Within r²SCAN, molybdenum replacing chromium in Cr1 Cu4 Se4 in I-42m (1 in 4) (remark: doubtful: it includes the strain energy of another functional's geometry) is found to have a substitution energy of 0.4 eV. Within r²SCAN, In5GaSb6 in C2 (remark: doubtful: the gap is so narrow that the bands may be crossed or inverted) is found to have a calculated band gap of 0.0 eV. Within r²SCAN, a (100) slab of Ag1 Al1 in C2/m (12.2 Å film) is found to have a calculated band gap of 0.0 eV. A neutral Ga-on-Y antisite in Y2PdGa7 in P-4m2 (30-atom cell, from the pure elements) was studied in r²SCAN (remark: doubtful: the cell's symmetry or starting geometry may have kept it from a lower structure), where its formation energy equals 2.9 eV. Co1 Pd3 Se6 in R-3 was studied in rVV10 (remark: doubtful: it includes the strain energy of another functional's geometry), where its formation energy equals -0.2 eV/atom. Within MACE-MPA-0+D3(BJ) (machine-learned potential), Ca1 O6 Sn1 Te1 in P312 is found to have a lowest optical phonon at the zone centre (negative if imaginary) of 129.2 cm⁻¹. A (001) slab of Si6 V1 W2 in C222 (6.4 Å film) was studied in GGA-PBEsol, where its density of states within about 0.2 eV of the Fermi level equals 0.628 states/eV per atom. Bromine replacing oxygen (2-fold site) in palmierite-type Sr<sub>3</sub>V<sub>2</sub>O<sub>8</sub> (1 in 16) was studied in PBEsol+U, where its net spin moment of the cell equals 1 μB and its largest spin moment on one atom equals 1.038 μB. The (11-20) surface of Ga3Al2N2As3 in R3m (5.5 Å film) was studied in r²SCAN, where its electron affinity equals 4.4 eV. Ba1 Ca1 Zn1 in C2/m was studied in HSEsol, where its calculated band gap equals 0.0 eV. Within N12, a neutral tellurium monovacancy (site 1 of 3) in ordered CdSe<sub>0.625</sub>Te<sub>0.375</sub> in P3m1 (48-atom cell, from the pure elements) (remark: doubtful: it includes the strain energy of another functional's geometry) is found to have a formation energy of 2.4 eV. A (001) slab of Mo1 Ti2 in I4/mmm (4.7 Å film) was studied in DFT-LDA, where its calculated band gap equals 0.0 eV. Within GGA-PBEsol, Ge1 Mg2 O4 in Fddd is found to have a lowest optical phonon at the zone centre (negative if imaginary) of 27.51 cm⁻¹. Ag1 Ca2 Pd3 in R-3m was studied in PET-OMat-S (machine-learned potential), where its elastic constant C44 equals 29.55 GPa and its Poisson's ratio (Hill average) equals 0.317. Within r²SCAN+rVV10, Ag2 V3 in I4/mmm is found to have a density of states within about 0.4 eV of the Fermi level of 0.765 states/eV per atom. Experimentally, Sn (I41/amd) has a volume of 27.05 Å³/atom (diffraction). hcp Sn in P6<sub>3</sub>/mmc was studied in MS0, where its volume equals 26 Å³/atom.